Simulation summary

intermetallic La6RuSn2 [P-62m] by DFT-HSE06 => average DOS within approximately ±0.2 eV of the Fermi level 0.825 states/eV per atom
intermetallic FeCo4Al3 [P4/mmm], (110)-oriented surface, 4.0 Å film by DFT-HSE06 => average DOS within approximately ±0.2 eV of the Fermi level 0.275 states/eV per atom, spin polarization near E_F 15.03 %, highest spin moment of any atom 3.286 μ_B
V4GaGe (vanadium gallium germanide) [P4/mmm], (101)-oriented surface, 11.7 Å film by DFT-PBEsol => average DOS within approximately ±0.2 eV of the Fermi level 0.979 states/eV per atom, spin polarization near E_F -1.04 %, highest spin moment of any atom 1.081 μ_B
Hf3TiIn [Cmcm], (110) surface, 8.1 Å film by DFT-PBEsol => average DOS within approximately ±0.2 eV of the Fermi level 1.415 states/eV per atom
intermetallic YPd2Sn, (110)-oriented film, about 7 Å thick by DFT-HSE06 => average DOS within approximately ±0.2 eV of the Fermi level 0.293 states/eV per atom
intermetallic Pd7Ag2 [P-31m] by EV93 => average DOS within approximately ±0.2 eV of the Fermi level 1.357 states/eV per atom
intermetallic LaRuSn [C2/m] by DFT-r2SCAN => average DOS within approximately ±0.2 eV of the Fermi level 0.398 states/eV per atom
Sc7Ge2Te2 [Imm2], (010)-oriented surface, 20.6 Å film by BEEF-vdW => average DOS within approximately ±0.2 eV of the Fermi level 1.087 states/eV per atom
intermetallic Zr3Au [P4/mmm], (110)-oriented surface, 9.0 Å film by DFT-r2SCAN => average DOS within approximately ±0.2 eV of the Fermi level 1.278 states/eV per atom
ZrIrP [Pnma], (100) surface, 16.2 Å film by DFT-r2SCAN => average DOS within approximately ±0.2 eV of the Fermi level 0.271 states/eV per atom
intermetallic Pt2NiZn [I4/mmm], (100)-oriented surface, 7.8 Å film by TM => average DOS within approximately ±0.2 eV of the Fermi level 0.870 states/eV per atom, spin polarization near E_F -42.03 %, highest spin moment of any atom 0.876 μ_B
ordered Ta0.5Nb0.5Ge2 [C2/m], (110)-oriented surface, 9.4 Å film by DFT-r2SCAN => average DOS within approximately ±0.2 eV of the Fermi level 0.508 states/eV per atom
Heusler TiCo2Al [Fm-3m] by PBEsol+SOC => average DOS within approximately ±0.2 eV of the Fermi level 0.492 states/eV per atom, highest spin moment of any atom 0.573 μ_B, largest magnitude of the atomic orbital moment μ_L 0.015 μ_B [expt.: ordered moment 0.35 μB (for Co)]
Ti2Ge (titanium germanide) [P-62m], (10-10)-oriented surface, 11.9 Å film by DFT (LDA) => average DOS within approximately ±0.2 eV of the Fermi level 1.057 states/eV per atom
Ir2In3, (0001) film, about 11 Å thick by optB88-vdW => average DOS within approximately ±0.2 eV of the Fermi level 0.547 states/eV per atom
intermetallic Sc4HfPd5 [P4/mmm] by HSEsol => average DOS within approximately ±0.2 eV of the Fermi level 0.525 states/eV per atom
intermetallic Zr4TiZn [P4/mmm], (110)-oriented surface, 8.7 Å film by SG4 => average DOS within approximately ±0.2 eV of the Fermi level 1.523 states/eV per atom
intermetallic CrNi5 [P-62m], (10-10)-oriented surface, 14.7 Å film by DFT-PBEsol => average DOS within approximately ±0.2 eV of the Fermi level 1.497 states/eV per atom, spin polarization near E_F 7.04 %, highest spin moment of any atom 1.076 μ_B
intermetallic TaCo4Ga3 [I4/mmm], (100)-oriented surface, 10.2 Å film by DFT-HSE06 => average DOS within approximately ±0.2 eV of the Fermi level 0.276 states/eV per atom, spin polarization near E_F -3.82 %, highest spin moment of any atom 1.700 μ_B
CsReCl6 (cesium rhenium chloride) [R-3], (11-20)-oriented surface, 14.0 Å film by DFT (LDA) => average DOS within approximately ±0.2 eV of the Fermi level 0.692 states/eV per atom, spin polarization near E_F 99.43 %, highest spin moment of any atom 1.360 μ_B
intermetallic Ta5Ga3, (100)-oriented film, about 10 Å thick, with In for the outermost Ga by DFT-HSE06 => average DOS within approximately ±0.2 eV of the Fermi level 0.570 states/eV per atom
Fe6ZrGe4 (iron zirconium germanide) [R-3m], (0001)-oriented surface, 6.6 Å film by DFT-PBEsol (remark: not the ground state; doubtful) => average DOS within approximately ±0.2 eV of the Fermi level 0.964 states/eV per atom, spin polarization near E_F -23.95 %
Mn2Zr2CGe2 [I4/mmm], (100)-oriented surface, 7.6 Å film by DFT-PBEsol => average DOS within approximately ±0.2 eV of the Fermi level 0.739 states/eV per atom, spin polarization near E_F -4.63 %, highest spin moment of any atom 2.044 μ_B
Pt4Zn3Ga [I4/mmm], (100) surface, 6.0 Å film by DFT-r2SCAN => average DOS within approximately ±0.2 eV of the Fermi level 0.367 states/eV per atom